DFT results

| Crystal | Symmetry | System | Functional | Remark | Result | observed |
|---|---|---|---|---|---|---|
| Na<sub>2</sub>AlGaS<sub>4</sub> | I-4, tetragonal | - | r²SCAN+rVV10 | - | calculated E<sub>g</sub> (direct) 3.776 eV | - |
| WSSe | P-6m2 | +2.4% shear strain between [1-100] and [0001] | r²SCAN-L | - | calculated E<sub>g</sub> (direct) 1.014 eV | WSSe (alloy, P63/mmc): optical gap 1.77 eV (1 layer, micro-photoluminescence peak) |
| Sr<sub>4</sub>Se<sub>2</sub>BrCl<sub>3</sub> | Cm, monoclinic | using the Sr<sub>4</sub>Te<sub>2</sub>BrCl<sub>3</sub> cell parameters | DD-r²SCANH | - | calculated E<sub>g</sub> (direct) 5.401 eV | - |
| Rb<sub>2</sub>K<sub>3</sub>AuO<sub>2</sub>Te | Pmm2, orthorhombic | using the Rb<sub>2</sub>K<sub>3</sub>AgO<sub>2</sub>Te cell parameters | PBEsol | - | calculated E<sub>g</sub> (direct) 1.452 eV | - |
| B20 ruthenium monosilicide | - | +1% strain along the [110] axis, no transverse cell relaxation | GLLB-SC | - | calculated E<sub>g</sub> (direct) 0.425 eV | unstrained RuSi (P213): band gap 0.26 eV (electrical transport) |
| NaCl-type caesium bromide | - | - | QSGW | - | calculated E<sub>g</sub> (direct) 7.696 eV | CsBr (Pm-3m): band gap 7.5 eV (mean value) |
| SiSn | P6<sub>3</sub>mc, hexagonal | under biaxial strain of -0.5% in the (0001) plane | HSE06 | - | calculated E<sub>g</sub> (direct) 1.015 eV; E<sub>strained</sub> − E<sub>unstrained</sub> 0.667 meV per atom; ⟨σ<sub>∥</sub>⟩ (tension positive) -0.796 GPa | - |
| MgZn<sub>4</sub>Te<sub>5</sub> | I-4, tetragonal | - | HSE06 | - | calculated E<sub>g</sub> (direct) 2.400 eV | - |
| zinc aluminum selenide (ZnAl<sub>2</sub>Se<sub>4</sub>) | I-42m, tetragonal | under biaxial strain of +1% in the (110) plane | MN15-L | - | calculated E<sub>g</sub> (direct) 2.829 eV | unstrained ZnAl2Se4 (I-4): band gap 3.52 eV (13 K, optical energy gap) |
| BiMoN<sub>3</sub> | Cmcm, orthorhombic | - | PBEsol+SOC | doubtful: the gap is so narrow that the bands may be crossed or inverted | calculated E<sub>g</sub> (direct) 0.986 eV | - |
| BaCaZnBi<sub>2</sub> | Cmc2<sub>1</sub>, orthorhombic | under biaxial strain of +1.5% in the (001) plane | HSE12 | - | calculated E<sub>g</sub> (direct) 0.583 eV | - |
| α-anhydrous cadmium sulfate | - | under 4 GPa pressure | r²SCAN+rVV10 | - | calculated E<sub>g</sub> (direct) 4.556 eV | - |
| MgZn<sub>3</sub>Se<sub>3</sub>Te | Amm2, orthorhombic | under biaxial strain of +1.5% in the (001) plane | DD-r²SCANH | - | calculated E<sub>g</sub> (direct) 2.656 eV | - |
| PbBiO<sub>2</sub>F | P2<sub>1</sub>/m, monoclinic | +1.5% strain along the [001] axis, no transverse cell relaxation | r2SCAN | - | calculated E<sub>g</sub> (direct) 2.875 eV | - |
| CaSiSeO<sub>6</sub> | P312, trigonal | - | r²SCAN+rVV10 | - | calculated E<sub>g</sub> (direct) 4.154 eV | - |
| BeHg3Te4 | I-42m | - | r²SCANh | - | calculated E<sub>g</sub> (direct) 0.893 eV | - |